compound; space group; system; method; remark; result; measured
Ta5NbC4; P4/m; at 1.5 GPa; CHGNet 0.3.0 (machine-learned potential); without LO-TO splitting; top optical phonon 569 cm⁻¹; -
copper(I) dicyanamide; Cmcm, #63; -; MACE-MPA-0+D3(BJ) (machine-learned potential); doubtful: it relaxed to a cell whose proportions differ from the given one's by over 8%; energy of formation 0.3 eV per atom; -
MnPd5; Cmmm, #65; -; r2SCAN+SOC; -; net moment 0.9 μB per atom; -
K2LiTlI4; P2/m, #10; -; PET-OMat-S (machine-learned potential); -; energy of formation -1.3 eV per atom; -
Pb3CdSSe3; Imm2, #44; -; rVV10; -; hole mass (harmonic mean over directions) 0.235 m_e; -
MgCd3Te4; Amm2; -; r2SCAN+SOC; -; computed smallest direct gap 1.270 eV; -
CdAl4As4S; R3m, #160; -; PET-OMat-S (machine-learned potential); -; "lowest optical phonon at the zone centre (negative if imaginary) 40.79 cm⁻¹; mean lattice thermal conductivity at 300 K 16.81 W/(m K); lattice thermal conductivity across the c axis at 300 K 21.42 W/(m K); lattice thermal conductivity along the c axis at 300 K 7.584 W/(m K); mean lattice thermal conductivity at 300 K with a single isotope of each element 17.04 W/(m K)"; -
WMoPt2; P4/mmm, #123; keeping the WMoRh2 lattice; r2SCAN meta-GGA; -; density of states within about 0.2 eV of the Fermi level 0.891 states/eV per atom; -
Ga5AlN4As2; P3m1, #156; -; r2SCAN meta-GGA; without LO-TO splitting; top optical phonon 640 cm⁻¹; -
YLa; P-3m1; -; r2SCAN meta-GGA; -; energy of formation 0.0 eV per atom; -
In2S3; C2/m; -; MACE-MPA-0+D3(BJ) (machine-learned potential); -; volume 27 Å³ per atom; In2S3 (R-3c): volume = 21.83 Å³/atom (diffraction)
TiPt6Pd; P4/mmm, #123; (001) in-plane biaxial strain of -2%; r2SCAN meta-GGA; without LO-TO splitting; top optical phonon 213 cm⁻¹; -